DFT results

Within RPBE, the (0001) face of ReRu₃ [#194] (6.5 Å film) is found to have a work function of 4.5 eV.
Within DFT (PBEsol), the (112̄0) face of TiNiSi₄ [#166] (7.3 Å film) is found to have a work function of 4.6 eV.
Within DFT (r2SCAN), the (001) face of CaBi₂ [#63] (6.8 Å film) is found to have a work function of 4.0 eV.
The (001) face of CoPtGeSi [#4] (11.0 Å film) was studied in revPBE, where its work function equals 5.0 eV.
Within DFT (r2SCAN), the (001) surface of rock-salt TiC [Fm-3m] (12.9 Å film) is found to have a work function of 4.6 eV. In experiments on it, the work function is 3.8 eV ((001) face, experiment quoted from Oshima et al.).
The (100) face of LiFeAs [#129] (3.7 Å film) was studied in DFT (PBE) (remark: doubtful), where its work function equals 4.2 eV.
The (111) face of antifluorite Ir₂P (12.9 Å film) was studied in RPBE, where its work function equals 4.2 eV.
Within revPBE, the (0001) face of MoPb₂ [#181] (5.0 Å film) is found to have a work function of 3.4 eV.
Within DFT (PBE), the (101̄0) face of TaNb₂C₃ [#164] (5.5 Å film) is found to have a work function of 4.0 eV.
Within r2SCAN+D3(BJ)-ATM, a 2D sheet of WVS₄ [#12] (3 layers) is found to have a work function of 6.0 eV.
Within DFT (r2SCAN), the (101) face of tetragonal YBa₂Cu₃O₆ (7.4 Å film) is found to have a work function of 4.2 eV.
Within WC, the (111) surface of Pd [Fm-3m] (4.5 Å film) is found to have a work function of 5.3 eV. Measurements on it find a work function of 5.68 eV (single crystal, (111) face, photoelectron threshold yield in ultrahigh vacuum).
Within DFT (PBE), the (001) face of rock salt LaSe [#225] (9.2 Å film) is found to have a work function of 2.3 eV.
Within DFT (PBEsol), the (100) face of K₅Sr₂As₃ [#139] (8.1 Å film) is found to have a work function of 2.5 eV.
The (010) face of ordered W₀.₆Mo₀.₄ [#69] (9.0 Å film) was studied in DFT (r2SCAN), where its work function equals 4.8 eV.
Within DFT (PBE), the (111) surface of WCo3 [Pm-3m] (4.1 Å film) is found to have a work function of 5.0 eV.
The (101̄0) face of MnFeTe₂ [#164] (14.1 Å film) was studied in DFT (LDA), where its work function equals 4.8 eV.
Within r2SCAN+rVV10, a sheet of In2Te3 [R-3m] (1 layer) is found to have a work function of 5.6 eV.
The (112̄0) face of NiAs-type FeTe (8.0 Å film) was studied in DFT (r2SCAN) (remark: doubtful), where its work function equals 4.6 eV. When FeTe (P4/nmm) is measured, the work function is 4.43 eV (film, 10 layers, (001) face, UPS).
Within PBE+D3(BJ), a sheet of WSeTe [R3m] (4 layers) (remark: doubtful) is found to have a work function of 3.1 eV.
Within DFT (PBE), the (110) face of clausthalite (PbSe) (6.6 Å film) is found to have a work function of 4.4 eV.
Within DFT (PBEsol), the (001) surface of β-MoB [Cmcm] (6.1 Å film) is found to have a work function of 4.4 eV.
The (010) surface of WP2 [Cmc21] (22.4 Å film) was studied in DFT (PBEsol), where its work function equals 4.9 eV.
The (100) face of ordered PtGe₀.₅Si₀.₅ [#31] (5.5 Å film) was studied in WC, where its work function equals 4.8 eV.